Computed values

According to HSE06, YLu<sub>3</sub>B<sub>4</sub> (Cm) has an E<sub>form</sub> of -0.43 eV per atom.
At the r²SCAN+D3(BJ) level, H<sub>2</sub>SO<sub>4</sub> (C2/c) (at 6 GPa) shows an a-axis lattice constant of 7.944 Å, a unit-cell edge length b of 4.132 Å, a ρ of 2.697 g cm⁻³, a nearest-neighbor distance averaged over all atoms of 1.186 Å, a minimum first-shell distance around O of 1.005 Å and a largest O–ligand distance in the first coordination shell of 1.427 Å. In the lab, H2SO4 (C2/c) shows a = 8.181, b = 4.696, c = 8.563 Å (113 K, diffraction, on the paper's own axes).
At the AM05 level, CsMgAgS2 (Cmme) (+3% biaxial strain in the (010) plane) shows a computed E<sub>g</sub>^dir of 2.564 eV.
According to PBEsol, Au<sub>2</sub>In (I4/mmm) has a ρ<sub>0λ</sub> averaged over transport directions of 9.129 10⁻¹⁶ Ω m², an in-plane ρ<sub>0</sub> × λ (⊥ c) of 8.640 10⁻¹⁶ Ω m², a c-axis resistivity–mean free path product of 10.29 10⁻¹⁶ Ω m², a Voigt-Reuss-Hill Poisson ratio ν<sub>VRH</sub> of 0.422, a polycrystalline longitudinal sound velocity of 3.031 km/s and an isotropic aggregate V<sub>S</sub> of 1.112 km/s.